BLYP+D3 run on CuCsCl₃ [C222₁, no. 20], biaxial ε_∥ = +1%, (001) plane finished: average volume per atom = 29.4 Å^3/atom; vs observed: unstrained CuCsCl3 (P6122): volume 26.94 Å³/atom (diffraction)
r²SCAN+rVV10 run on romarchite (SnO) (remark: without LO-TO splitting) finished: maximum zone-center phonon frequency (no LO-TO splitting) = 480 1/cm
MACE-MPA-0 (machine-learned potential) run on NbMoN2 [P-6m2] finished: lowest Γ-point phonon frequency excluding acoustic modes (imaginary reported as negative) = 86.89 1/cm
DFT-r2SCAN run on VNbTaC₂ [R3m, no. 160] finished: formation energy = -0.64 eV/atom
SevenNet-0+D3(BJ) (machine-learned potential) run on ordered Cd₀.₅Hg₀.₅Te [P4̄m2, no. 115], biaxial ε_∥ = +2%, (100) plane (remark: without LO-TO splitting) finished: maximum zone-center phonon frequency (no LO-TO splitting) = 143 1/cm
DFT-PBE run on AgNb₃ [Pm3̄m, no. 221] finished: average volume per atom = 18.1 Å^3/atom
DFT-PBEsol run on β-Si₃N₄ [P6₃/m, no. 176], biaxial ε_∥ = -1.6%, (0001) plane finished: lowest Γ-point phonon frequency excluding acoustic modes (imaginary reported as negative) = 161.7 1/cm, relative permittivity ε_r (electronic contribution, averaged over directions) = 4.293; vs observed: unstrained Si3N4 (P63/m): electronic permittivity 4
DFT-PBE run on Ni₂BaGeAs [C2/m, no. 12] finished: density of states within about 0.2 eV of the Fermi energy = 0.650 states/eV per atom
DFT (LDA) run on LaFeO3 [R-3c], at 3 GPa finished: magnetization M = 0.62 μB per atom; vs observed: LaFeO3 (orthorhombic perovskite, Pnma) at ambient pressure: saturation moment per atom 0.0088 μB (single crystal, in a saturating field, weak ferromagnetic moment of canted antiferromagnet, bulk)
r²SCAN+rVV10 run on InAg [P6̄m2, no. 187], biaxial ε_∥ = +3%, (0001) plane (remark: doubtful) finished: total energy per atom referenced to zero strain = 11.43 meV/atom
rev-vdW-DF2 run on NaFeH4 [Cmmm] finished: average volume per atom = 9.3 Å^3/atom
DFT-PBE run on Al [Im3̄m, no. 229] finished: average volume per atom = 16.9 Å^3/atom; vs observed: Al (Fm-3m): volume 16.60 Å³/atom (diffraction)
DFT-PBE run on SnI₂, nanosheet finished: a = 4.574 Å, mean nearest-neighbour (NN) spacing = 3.222 Å, z_max − z_min of the atomic positions = 3.691 Å
DFT-PBE run on AuCu3Sn4 [P2/m] finished: density of states within about 0.2 eV of the Fermi energy = 0.347 states/eV per atom
DFT-PBEsol run on Sc₂Ge₂S₅, nanosheet finished: calculated bandgap energy = 0.85 eV
DFT-PBE run on Cr₂MoTi [Fm3̄m, no. 225] finished: formation energy = -0.01 eV/atom
DFT-r2SCAN run on ordered CdSe₀.₄Te₀.₆ [I4̄m2, no. 119] finished: average volume per atom = 32.6 Å^3/atom
PBE+U run on CrSrSi₂O₇ [Cmcm, no. 63] finished: largest single-site spin moment (m_max) = 2.160 μB
DFT-PBE run on Ru₃W [P6₃/mmc, no. 194] (remark: doubtful: it includes the strain energy of another functional's geometry) finished: formation energy = -0.05 eV/atom
MACE-MPA-0 (machine-learned potential) run on B₄NPAs₂ [Pmm2, no. 25] (remark: doubtful: it includes the strain energy of another functional's geometry) finished: formation energy = 0.30 eV/atom
DFT-r2SCAN run on NbKSe₃ [R3m, no. 160] finished: average volume per atom = 27.7 Å^3/atom
DFT-PBEsol run on ordered CoGe₀.₂₅Si₀.₇₅ [R3, no. 146], biaxial ε_∥ = +3%, (0001) plane finished: average volume per atom = 11.4 Å^3/atom
DFT-PBE run on Cd₃Zr [Pm3̄m, no. 221] finished: average volume per atom = 21.7 Å^3/atom; vs observed: Cd3Zr (P4/mmm): volume 20.99 Å³/atom (diffraction)
PET-OMat-S (machine-learned potential) run on MnHgSSe [R3m, no. 160] finished: average volume per atom = 23.8 Å^3/atom